First-principles data

crystal & symmetry & case & functional & remark & result & experiment \\
\hline
Sc5W2C7 & Cmmm & - & r2SCAN+rVV10 & - & density 6.43 g/cm³; energy above competing phases -40 meV/atom; cohesive energy 7.15 eV/atom; states at Fermi level 0.20 per eV per atom & - \\
Li2PtSb & F-43m & - & r²SCAN & - & bulk modulus 89 GPa & - \\
PrNi & Cmcm & (010) surface, no spin & r²SCAN & - & work function 2.46 eV & - \\
tetragonal TlBC4N4 & I41/a, no. 88 & (101) slab & r²SCAN & - & ionization potential 7.93 eV & - \\
Cu3Au-type MnNi3 & - & - & r2SCAN, from the Fermi surface & - & mean plasma frequency 5.90 eV & - \\
monoclinic KLaCr2O8 & P21/c, no. 14 & - & r2SCAN+U & - & volume 15.0 Å³ per atom & volume = 15.01 Å³/atom (diffraction) \\
BaAgZn & P-6m2 & - & r²SCAN & - & density 5.93 g/cm³; energy above competing phases 19 meV/atom; cohesive energy 2.37 eV/atom; states at Fermi level 0.68 per eV per atom & - \\
orthorhombic Li5Sr2Pd5 & Pmmm, no. 47 & Cl_i & r²SCAN & with the framework broken & binding energy of one added Cl atom 2.25 eV & - \\